First-principles data

| Compound | Space group | Method | Remark | Result | expt. |
|---|---|---|---|---|---|
| AlF6LiRb2 | Fm-3m | r²SCAN | - | low-frequency dielectric constant 10.0 | - |
| Ruddlesden-Popper Cd2Cl7Rb3 | - | HSE06 | - | calculated VBM–CBM gap 3.92 eV | - |
| BeF7LiSn | P21/c | HSE06, on the structure from r2SCAN+rVV10, of the electrons alone, at long wavelengths | - | refractive index n (HSE06) 1.303; Δn (HSE06) 0.012 | - |
| LuS2Sc | P63/mmc | PBEsol with the coupling to phonons | - | linear specific heat coefficient 2.35 mJ/(mol K²) | - |
| AsKSr | P63/mmc | HSE06 | - | calculated minimum vertical gap between the valence and conduction bands 1.15 eV; calculated density 3.70 g/cm^3; E_compound − E_competing phases 46 meV per atom | - |
| AlF6Li3 | R3 | r²SCAN | without LO-TO splitting | highest optical phonon frequency at Γ 608 1/cm | - |
| AcBiTe | P21/m | r2SCAN+rVV10 | - | net magnetic moment μ 0.00 Bohr magnetons per atom | - |
| Y2POF | P-3m1 | r2SCAN+rVV10 | - | net magnetic moment μ 0.00 Bohr magnetons per atom | - |
| Li8CeO6 | R-3 | r²SCAN | - | net magnetic moment μ 0.00 Bohr magnetons per atom | - |
| rock-salt SSn | - | vdW-DF3-opt2 | - | enthalpy of formation -0.50 eV per atom | SSn (Pnma): formation enthalpy -0.5182 eV/atom (298 K) |
| Ge2O6Sn | C2/m | a calculation of effective masses (r2SCAN on HSE06's structure, without spin-orbit coupling) | - | lowest hole effective mass in any crystal direction 1.94 m_0; effective hole mass mh* along the direction of largest mass 5.39 m_0; energy separation to the next band at the valence band maximum 0.57 eV; minimum vertical separation between the two lowest conduction bands near the CBM (r2SCAN) 2.84 eV; minimum splitting between the top two valence bands near the VBM 0.19 eV | - |
| Bi2IrRhZr2 | P-4m2 | r2SCAN+rVV10 | - | volume per atom 21.9 A^3/atom | - |
| BiNaO6Te | P312 | r²SCAN | - | calculated VBM–CBM gap 1.90 eV | - |
| Ra3Ga2N4 | Pnna | HSE06 | - | calculated VBM–CBM gap 1.89 eV | - |
| AgCNO | P21/m | optB86b-vdW | - | volume per atom 15.0 A^3/atom | volume 14.89 Å³/atom (diffraction) |
| As4InLiSi2 | I-4 | r2SCANh | - | volume per atom 22.7 A^3/atom | - |